Simulation summary

NiMoNbTa [#216] by DFT (PBEsol) → electronic density of states near the Fermi level (within about 0.2 eV) 1.133 states/eV per atom, mean Fermi velocity ⟨v$_{F}$⟩ 3.135 10⁵ m/s, shear modulus (VRH average) 67.07 GPa, modulus of elasticity (Hill average) 182.9 GPa, C$_{11}$ 284.6 GPa, C$_{12}$ 192.9 GPa
Al$_{2}$NiPt [#119] by vdW-DF → electronic density of states near the Fermi level (within about 0.2 eV) 0.262 states/eV per atom, mean Fermi velocity ⟨v$_{F}$⟩ 7.255 10⁵ m/s
YCoAl5 [P4/mmm] by DFT (PBEsol) → electronic density of states near the Fermi level (within about 0.2 eV) 0.275 states/eV per atom, shear modulus (VRH average) 75.19 GPa, modulus of elasticity (Hill average) 180.2 GPa, C$_{11}$ 207.8 GPa, C$_{12}$ 44.27 GPa, C$_{13}$ 44.54 GPa
BaCa4Cd [P4/mmm], -3% biaxial strain in the (001) plane by HSEsol → electronic density of states near the Fermi level (within about 0.2 eV) 0.977 states/eV per atom
Bi$_{2}$Pt$_{2}$LaBa [#164], in the unit cell of BaLaNi$_{2}$Bi$_{2}$ by optPBE-vdW → electronic density of states near the Fermi level (within about 0.2 eV) 0.394 states/eV per atom
Cu$_{2}$ScMg [#225], ε$_{biax}$ = +2% in the (111) plane, all other strains zero by DFT (r2SCAN) → electronic density of states near the Fermi level (within about 0.2 eV) 0.645 states/eV per atom, mean Fermi velocity ⟨v$_{F}$⟩ 5.273 10⁵ m/s, E(ε) − E(0) 8.166 meV per atom, mean in-plane stress (negative in compression) 3.851 GPa
face-centered cubic iridium by rMS-RPBEl → electronic density of states near the Fermi level (within about 0.2 eV) 0.868 states/eV per atom, mean Fermi velocity ⟨v$_{F}$⟩ 8.171 10⁵ m/s, intraband plasma frequency ω$_{p}$ (isotropic average) 10.77 eV, product of resistivity and electron mean free path, averaged over directions 3.714 10⁻¹⁶ Ω m²; vs lab value: Ir (Fm-3m): product of resistivity and mean free path 3.8 10⁻¹⁶ Ω m² (film, 295 K, by Fuchs' model, Fuchs-Sondheimer fit of resistivity against thickness)
Ta3NbN4 [P-6m2] by DFT (PBEsol) → electronic density of states near the Fermi level (within about 0.2 eV) 0.058 states/eV per atom, shear modulus (VRH average) 251.0 GPa, modulus of elasticity (Hill average) 610.2 GPa, C$_{11}$ 658.9 GPa, C$_{12}$ 215.7 GPa, C$_{13}$ 156.8 GPa
VRuAuZn [F-43m] by WC → electronic density of states near the Fermi level (within about 0.2 eV) 1.152 states/eV per atom, mean Fermi velocity ⟨v$_{F}$⟩ 2.335 10⁵ m/s, spin polarisation in the vicinity of the Fermi level 36.37 %, maximum site-projected spin moment 1.085 μ_B
Ni$_{2}$HfMg [#225] by hybrid DFT (HSE06) → electronic density of states near the Fermi level (within about 0.2 eV) 0.499 states/eV per atom, mean Fermi velocity ⟨v$_{F}$⟩ 6.829 10⁵ m/s, shear modulus (VRH average) 53.21 GPa, modulus of elasticity (Hill average) 140.8 GPa, C$_{11}$ 185.7 GPa, C$_{12}$ 105.6 GPa
NbRu2CN2 [Amm2] by SCAN → electronic density of states near the Fermi level (within about 0.2 eV) 0.535 states/eV per atom
Ni$_{2}$TiSc [#123] by rev-vdW-DF2+SOC → electronic density of states near the Fermi level (within about 0.2 eV) 0.982 states/eV per atom
Pt$_{3}$Ru [#123] by hybrid DFT (HSE06) → electronic density of states near the Fermi level (within about 0.2 eV) 0.735 states/eV per atom
Ga$_{3}$AuPd$_{2}$Mg$_{3}$ [#189] by DFT (r2SCAN) → electronic density of states near the Fermi level (within about 0.2 eV) 0.321 states/eV per atom
Ni$_{2}$Pt [#63] by rev-vdW-DF2 → electronic density of states near the Fermi level (within about 0.2 eV) 1.535 states/eV per atom, spin polarisation in the vicinity of the Fermi level -62.41 %, maximum site-projected spin moment 0.710 μ_B
Pt$_{5}$Mg [#65], +1.5% uniaxial deformation along [100], cell otherwise fixed by mBEEF → electronic density of states near the Fermi level (within about 0.2 eV) 0.748 states/eV per atom
manganese aluminium boride MAB phase [#65], ε$_{biax}$ = +3% in the (001) plane, all other strains zero by HSEsol (remark: doubtful: the cell isn't fully relaxed) → electronic density of states near the Fermi level (within about 0.2 eV) 0.196 states/eV per atom, spin polarisation in the vicinity of the Fermi level -28.92 %, maximum site-projected spin moment 2.758 μ_B, E(ε) − E(0) -99.43 meV per atom, mean in-plane stress (negative in compression) -10.13 GPa; vs lab value: unstrained Mn2AlB2 (Cmmm): ordered moment 0.71 μB (for Mn, 1.6 K, neutron powder diffraction)
Fe$_{2}$ErSi$_{2}$ [#139], (001) biaxial strain, ε = +1% by MS-B86bl (remark: doubtful) → electronic density of states near the Fermi level (within about 0.2 eV) 1.498 states/eV per atom
SnAuPd [#216] by hybrid DFT (HSE06) → electronic density of states near the Fermi level (within about 0.2 eV) 0.378 states/eV per atom, mean Fermi velocity ⟨v$_{F}$⟩ 11.68 10⁵ m/s
Co$_{2}$CaSi$_{2}$ [#139], ε$_{biax}$ = +2.4% in the (001) plane, all other strains zero by hybrid DFT (HSE06) → electronic density of states near the Fermi level (within about 0.2 eV) 0.223 states/eV per atom, E(ε) − E(0) 16.86 meV per atom, mean in-plane stress (negative in compression) 7.277 GPa
Heusler ScPd2Sn [Fm-3m] by DFT (r2SCAN) → electronic density of states near the Fermi level (within about 0.2 eV) 0.450 states/eV per atom, mean Fermi velocity ⟨v$_{F}$⟩ 5.300 10⁵ m/s, intraband plasma frequency ω$_{p}$ (isotropic average) 4.521 eV, product of resistivity and electron mean free path, averaged over directions 14.02 10⁻¹⁶ Ω m²
LaAgPb [P63mc] by optPBE-vdW → electronic density of states near the Fermi level (within about 0.2 eV) 0.200 states/eV per atom
CoIrRuNb [#47], ε$_{biax}$ = +1.6% in the (001) plane, all other strains zero by hybrid DFT (HSE06) → electronic density of states near the Fermi level (within about 0.2 eV) 0.482 states/eV per atom, mean Fermi velocity ⟨v$_{F}$⟩ 5.778 10⁵ m/s, E(ε) − E(0) 14.56 meV per atom, mean in-plane stress (negative in compression) 10.34 GPa
Cu$_{3}$InY$_{2}$ [#99] by DFT (r2SCAN) → electronic density of states near the Fermi level (within about 0.2 eV) 0.583 states/eV per atom, intraband plasma frequency ω$_{p}$ (isotropic average) 4.051 eV, ω$_{p}$ (basal plane) 4.523 eV, ω$_{p}$ ∥ c 2.887 eV, product of resistivity and electron mean free path, averaged over directions 15.76 10⁻¹⁶ Ω m², (ρλ)_ab 13.14 10⁻¹⁶ Ω m²